Calculated properties

Within PBEsol, the Ir-Rh-Co compound IrRhCo2 [Cm] (-1% strain applied along the [010] axis) is found to have a magnetic moment per atom of 0.59 μB per atom.

Within PBEsol, Pd2Co7Sn3 [P3m1] is found to have a heat of formation of 0.00 eV atom⁻¹.

Within LDA (VWN), Nb1 Se2 Te2 W1 [P3m1] is found to have a mean density of states in a window of roughly ±0.2 eV centred on EF of 0.592 states/eV per atom.

Cs3Ta2NbO9 (cesium tantalum niobium oxide) [P-3m1] was studied in SevenNet-l3i5 (machine-learned potential), where its lowest q = 0 optical phonon frequency ν_opt (minus sign if imaginary) equals -267.1 cm⁻¹.

Ni2 O1 Se1 [R-3m] was studied in LDA, where its mean density of states in a window of roughly ±0.2 eV centred on EF equals 0.758 states/eV per atom and its ⟨vF⟩ equals 3.147 10⁵ m/s.

Within SevenNet-l3i5 (machine-learned potential), A15 Cr3Pt (initially P42/mmc) is found to have an E − E(P63/mmc) of -24.28 meV per atom.

Within SevenNet-l3i5 (machine-learned potential), C1 Ge1 Si1 Sn1 [Pmn21] (+3% [100] uniaxial strain, lateral dimensions fixed) is found to have an E(ε) − E(0) of 8.405 meV per atom and an axial stress under uniaxial loading (tensile positive) of 5.014 GPa.

Within PBE, Ga5AlN6 (gallium aluminum nitride) [R3] (-0.8% strain applied along the [0001] axis) is found to have an orientationally averaged effective hole mass (harmonic average) of 0.461 m_0, an E(ε) − E(0) of 0.805 meV per atom and an axial stress under uniaxial loading (tensile positive) of -2.656 GPa.

Ca2CdZnS4 [P4/mmm] was studied in PBE, where its volume per atom equals 21.3 Å^3/atom.

Within LDA, the Ba-Mg-Ga compound BaMg14Ga [Amm2] is found to have a volume per atom of 23.2 Å^3/atom.

Within PET-OMAD-S (machine-learned potential), LuCu2Li [Fm-3m] is found to have a heat of formation of -0.03 eV atom⁻¹.

Within PBEsol, yttrium orthotantalate [P21] is found to have a theoretical minimum direct energy gap of 3.280 eV. In experiments on YTaO4 (C2/c), the band gap is 5.0 eV (transmittance).